Computed values

compound; symmetry; system; theory; remark; average volume per atom [A^3/atom]; lab value
Nb3Rh; Pm-3n; +3% uniaxial strain along [110]; PET-OMAD-S (machine-learned potential); -; 16.8; unstrained Nb3Rh (Pm-3n): volume = 16.73 Å³/atom (diffraction)
aluminum oxyiodide; Pmmn; -; optB88-vdW; -; 20.0; -
ordered Ga0.5Al0.5N; P3m1; -; r2SCAN meta-GGA; -; 10.9; -
Na2Li2SSe; R3m; -; DFT (PBEsol); -; 20.7; -
Ge3Si; P3m1; -; AM05; -; 22.3; -
Mg2CdZn3O6; P3m1; -; PET-OMat-S (machine-learned potential); -; 10.6; -
InGa3TeSe3; P3m1; +1% biaxial strain in the (0001) plane; PET-OMat-S+D3(BJ) (machine-learned potential); -; 27.3; -
CoAl3; P4/mmm; +0.8% biaxial strain in the (001) plane; DFT-LDA; -; 13.6; -
antimony telluride; R-3m; -; r2SCAN+D4; -; 33.0; volume = 31.97 Å³/atom (302 K, diffraction)
ordered InP0.875As0.125; Cm; -2% biaxial strain in the (010) plane; GFN1-xTB (tight binding); -; 26.2; -
Al2NP; P-6m2; -; rev-vdW-DF2; -; 20.3; -
Ge2SiN4; Pm; -; MACE-MPA-0 (machine-learned potential); -; 11.9; -
CaCdZnS3; P3m1; -2% biaxial strain in the (0001) plane; PET-OMat-S (machine-learned potential); -; 25.1; -
manganese telluride; P63/mmc; -; PET-OMat-S (machine-learned potential); doubtful: it relaxed to a cell whose proportions differ from the given one's by over 8%; 23.3; MnTe (Fm-3m): volume = 26.73 Å³/atom (diffraction)
SnPb5Si2; P3m1; -; r2SCAN+SOC; -; 34.8; -
ordered Hf0.25Ti0.75Si; Pmmm; -; DFT (PBE); -; 15.5; -
InGa2AlAs4; R3m; -; GFN1-xTB (tight binding); -; 23.8; -
PbMnS3; P63mc; -; DFT (PBE); -; 21.4; -
zinc-blende ZnS; F-43m; -; CHGNet 0.3.0 (machine-learned potential); -; 20.2; volume = 19.78 Å³/atom (diffraction)
LiNbS3; R-3; -0.75% uniaxial strain along [1-100]; PET-OMat-S (machine-learned potential); -; 20.0; -
CrGeTe2; Pnnm; +1.6% biaxial strain in the (001) plane; PET-OMat-S (machine-learned potential); -; 26.3; -
YHf2Zr; P-6m2; at 0.5 GPa; PET-MAD-S 1.6 (machine-learned potential); -; 24.5; -
FeTaSe4; Cmmm; -; PET-OMat-S (machine-learned potential); not the ground state; 21.3; -
ordered Ge2.5Sn0.5N4; Pm; -0.5% biaxial strain in the (100) plane; DFT (PBE); -; 13.3; -